Simulation summary

Hg1 Tl1 [#221] was studied in r2SCAN, where its lattice constant a equals 3.830 Å, its density equals 11.97 g/cm³, its mean distance to the nearest neighbour equals 3.317 Å and its shortest distance between two atoms equals 3.317 Å. When it is measured, a = 3.715 Å (diffraction).

Ni1 Pd7 [#225] was studied in PBEsol, where its lattice constant a equals 7.676 Å.

Hf1 S5 Se3 Sn3 [#6] was studied in r2SCAN+D3(BJ), where its lattice constant a equals 8.820 Å, its lattice constant b equals 3.713 Å and its lattice constant c equals 8.918 Å.

Within PBEsol, C substituting for B (next to 1 B and 8 Fe) in Fe6B2Ge [Immm] (1 in 8) is found to have a lattice constant a of 6.605 Å, a lattice constant b of 6.946 Å, a lattice constant c of 7.558 Å, a mean distance from the doped site to its 9 nearest neighbours of 2.063 Å and a change in volume per atom of -0.620 %.

Within r2SCAN, the point defect Pb_Ag in Ag1 Pt3 [#139] (20% Pb substitution) is found to have a lattice constant a of 4.001 Å, a lattice constant c of 7.972 Å, a mean distance from the doped site to its 12 nearest neighbours of 2.851 Å and a change in volume per atom of 1.977 %.

Within r2SCAN, Cu substituting for Si in Ba2Ga3Si [Fmmm] (1 in 4) is found to have a lattice constant a of 8.678 Å, a lattice constant b of 10.23 Å, a lattice constant c of 15.12 Å, a mean distance from the doped site to its 3 nearest neighbours of 2.478 Å and a change in volume per atom of 0.340 %.

ordered AlAs0.75Sb0.25 [#6] was studied in HSE06, where its lattice constant a equals 6.728 Å, its lattice constant b equals 4.089 Å, its lattice constant c equals 7.090 Å, its density equals 3.869 g/cm³, its mean distance to the nearest neighbour equals 2.482 Å and its mean distance from Al to its 4 nearest neighbours equals 2.513 Å.

Within HSE06, the point defect Re_Ta in O6 Sc1 Sr2 Ta1 [#12] (1 in every 4 substituted) is found to have a lattice constant a of 9.824 Å, a lattice constant b of 5.678 Å, a lattice constant c of 5.721 Å, a mean distance from the doped site to its 6 nearest neighbours of 1.960 Å and a change in volume per atom of -0.579 %.

The point defect Na_Al in Al2 C1 Ta3 [#213] (1 in every 8 substituted) was studied in r2SCAN, where its lattice constant a equals 7.093 Å, its mean distance from the doped site to its 12 nearest neighbours equals 2.920 Å and its change in volume per atom equals 1.485 %.

The point defect C_O (site 1 of 4) in Ba2 Nb5 O9 [#123] (1 in every 18 substituted) was studied in r2SCAN, where its lattice constant a equals 4.190 Å, its lattice constant c equals 12.25 Å, its mean distance from the doped site to its 4 nearest neighbours equals 2.070 Å and its change in volume per atom equals 0.532 %.

Ni7Cu3 [C2/m] was studied in r2SCAN, where its lattice constant a equals 12.62 Å, its lattice constant b equals 3.496 Å, its lattice constant c equals 4.966 Å, its density equals 9.294 g/cm³, its mean distance to the nearest neighbour equals 2.461 Å and its β of the conventional cell equals 101.3 °.

Within HSE06, the point defect Se_O (4-fold site) in orthorhombic LaInO3 [#62] (1 in every 24 substituted) is found to have a lattice constant a of 5.917 Å, a lattice constant b of 8.499 Å, a lattice constant c of 5.785 Å, a mean distance from the doped site to its 4 nearest neighbours of 2.674 Å and a change in volume per atom of 3.940 %.

The point defect Sc_Sr in orthorhombic perovskite SrSnO3 [#62] (1 in every 8 substituted) was studied in r2SCAN, where its lattice constant a equals 5.767 Å, its lattice constant b equals 8.072 Å, its lattice constant c equals 5.689 Å, its mean distance from the doped site to its 8 nearest neighbours equals 2.437 Å and its change in volume per atom equals -0.107 %.

The point defect Nb_Hf in ordered Sr0.5Ca0.5HfO3 [#44] (1 in every 6 substituted) was studied in r2SCAN, where its lattice constant a equals 5.757 Å, its lattice constant b equals 7.994 Å, its lattice constant c equals 5.736 Å, its mean distance from the doped site to its 6 nearest neighbours equals 2.059 Å and its change in volume per atom equals -0.538 %.

Within r2SCAN, the point defect Ni_Ru (site 1 of 4) in ordered Ta0.75Nb0.25Ru [#123] (12.5% Ni substitution) is found to have a lattice constant a of 3.052 Å, a lattice constant c of 26.89 Å, a mean distance from the doped site to its 13 nearest neighbours of 2.810 Å and a change in volume per atom of -1.138 %.

Within r2SCAN, Al3 Ge2 Sc2 [#12] is found to have a lattice constant a of 9.745 Å, a lattice constant b of 3.939 Å, a lattice constant c of 6.490 Å, a density of 4.258 g/cm³, a mean distance to the nearest neighbour of 2.616 Å and a β of the conventional cell of 98.22 °.

The point defect Hf_Ti in Al6 Ti1 W1 [#12] (1 in every 6 substituted) was studied in r2SCAN, where its lattice constant a equals 9.228 Å, its lattice constant b equals 3.791 Å, its lattice constant c equals 7.634 Å, its mean distance from the doped site to its 12 nearest neighbours equals 2.815 Å and its change in volume per atom equals 0.755 %.

The point defect P_N in N1 Ti1 W1 [#109] (1 in every 10 substituted) was studied in r2SCAN, where its lattice constant a equals 4.298 Å, its lattice constant c equals 7.993 Å, its mean distance from the doped site to its 6 nearest neighbours equals 2.303 Å and its change in volume per atom equals 3.409 %.

Within PBEsol, the point defect Sb_Te (next to 5 Ge and 1 Sn) in Ge3 S2 Sn3 Te4 [#8] (12.5% Sb substitution) is found to have a lattice constant a of 22.14 Å, a lattice constant b of 4.241 Å, a lattice constant c of 7.236 Å, a mean distance from the doped site to its 6 nearest neighbours of 2.922 Å and a change in volume per atom of 0.351 %.

Within r2SCAN, SrCa2Cu9 [C2/m] is found to have a lattice constant a of 9.068 Å, a lattice constant b of 5.232 Å and a lattice constant c of 8.798 Å.

Within r2SCAN, Ge7 Si4 Sn1 [#6] is found to have a lattice constant a of 6.933 Å, a lattice constant b of 4.005 Å, a lattice constant c of 9.807 Å and a β of the conventional cell of 90.02 °.

SrLaIr [P3m1] was studied in r2SCAN, where its lattice constant a equals 4.246 Å and its lattice constant c equals 6.976 Å.

ordered CdSe0.75Te0.25 [#6] was studied in r2SCAN, where its lattice constant a equals 7.207 Å, its lattice constant b equals 4.414 Å and its lattice constant c equals 7.640 Å.

The point defect Br_S in Cs2 I5 S1 Ta1 [#107] (1 in every 4 substituted) was studied in r2SCAN, where its lattice constant a equals 8.169 Å, its lattice constant c equals 11.63 Å, its mean distance from the doped site to its nearest neighbour equals 2.546 Å and its change in volume per atom equals 0.384 %.

Cu2AlBSe4 [I-4] was studied in r2SCAN, where its lattice constant a equals 5.426 Å and its lattice constant c equals 10.44 Å.

The point defect Al_Ni in Ag1 Co2 Ni1 [#123] (1 in every 8 substituted) was studied in r2SCAN, where its lattice constant a equals 3.605 Å, its lattice constant c equals 3.878 Å, its mean distance from the doped site to its 12 nearest neighbours equals 2.630 Å and its change in volume per atom equals 0.712 %.

Within r2SCAN, Pt substituting for Si in fluorite-type CoSi2 [Fm-3m] (1 in 16) is found to have a lattice constant a of 5.346 Å, a mean distance from the doped site to its 4 nearest neighbours of 2.364 Å and a change in volume per atom of 1.793 %.

Within r2SCAN, CoNi3Si8 [Fmmm] is found to have a lattice constant a of 7.556 Å, a lattice constant b of 7.556 Å and a lattice constant c of 10.70 Å.

Within PBEsol, BaMn2As2O [P4/mmm] is found to have a lattice constant a of 4.039 Å and a lattice constant c of 6.504 Å.

Sr3Bi2S4Te2 [R-3m] was studied in r2SCAN+D3(BJ), where its lattice constant a equals 4.257 Å and its lattice constant c equals 61.86 Å.

Within r2SCAN, the point defect Pt_Pd (site 1 of 4) in Co1 Fe2 Pd9 [#123] (1 in every 36 substituted) is found to have a lattice constant a of 3.847 Å, a lattice constant c of 11.64 Å, a mean distance from the doped site to its 12 nearest neighbours of 2.730 Å and a change in volume per atom of 0.025 %.

Br1 Nd1 O1 [#129] was studied in PBEsol, where its lattice constant a equals 3.967 Å, its density equals 6.761 g/cm³, its mean distance to the nearest neighbour equals 2.592 Å and its shortest distance between two atoms equals 2.298 Å. When Br1 Nd1 O1 (P4/nmm) is measured, a = 4.01, c = 7.6 Å (PbFCl type).